Simulation summary

| Compound | Space group | System | Theory | Remark | Calculated band gap [eV] | experiment |
|---|---|---|---|---|---|---|
| Cs3RbNa2P2 | P3m1 | - | evGW0@r²SCAN | - | 1.07 | - |
| SrZnO2 | Pnma | - | DD-RSH-CAM | - | 5.41 | SrZnO2 (Pnma): band gap = 3.95 eV (nanostructure, optical absorption edge) |
| chalcopyrite zinc tin nitride | - | - | PBE0 | - | 1.79 | - |
| ordered Ga₀.₅Al₀.₅P₀.₇₅As₀.₂₅ | P3m1 | - | HSE06 hybrid DFT | - | 1.89 | - |
| ordered In₀.₅Ga₀.₅As₀.₂₅P₀.₅Sb₀.₂₅ | P2 | - | HISS | - | 0.97 | - |
| Ag₂CdSnSTe₃ | Cm | - | evGW0@r²SCAN | - | 0.47 | - |
| Ti₄C₂GeZn | P-6m2 | on the lattice of Ti4C2GeSn | DFT-LDA | - | 0.00 | - |
| ZnO | F-43m | +4.5% uniaxial strain along [001], other dimensions held | HSE06 hybrid DFT | - | 2.08 | unstrained ZnO (zinc blende, F-43m): band gap = 3.27 eV |
| LaSi₅ | Immm | - | HSE06 hybrid DFT | - | 0.00 | LaSi5 (C2/m): band gap = 0 eV (a metal, no gap) |
| ordered GeS₀.₂Se₀.₄Te₀.₄ | R3m | +2% biaxial strain in the (0001) plane | ωB97X | doubtful: the k-mesh, or the interpolation on it, may be too coarse | 5.86 | - |
| NbRuSi | I4mm | - | AM05 | - | 0.00 | NbRuSi (TiFeSi type, oI36, Ima2): band gap = 0 eV (a metal, no gap) |
| SnPb₇Si₄ | P1 | - | rev-vdW-DF2 | - | 0.00 | - |